[AM05] B1 AlN, -3.6% biaxial strain in the (001) plane: atomic volume = 8 Å³/atom [experiment: unstrained AlN (P63mc): volume 10.43 Å³/atom (diffraction)]
[DFT (r2SCAN)] Fe8Ga2AlZn [#2]: atomic volume = 12 Å³/atom
[BEEF-vdW] Y2RuZn2 [#139]: atomic volume = 21 Å³/atom
[MACE-MPA-0 (machine-learned potential)] BaPbNb2N2O4 [#107] (remark: doubtful: it relaxed to a cell whose proportions differ from the given one's by over 8%): atomic volume = 15 Å³/atom
[PET-OMat-S (machine-learned potential)] CdSnZn2Te4 [#12], +1% biaxial strain in the (010) plane: atomic volume = 27 Å³/atom
[DFT (PBEsol)] AlInGa2As3Sb [Amm2]: atomic volume = 26 Å³/atom
[MS2] Cu2TiF6 [#162]: atomic volume = 12 Å³/atom
[PET-OMAD-S (machine-learned potential)] PdTeO4 [C2/c]: atomic volume = 16 Å³/atom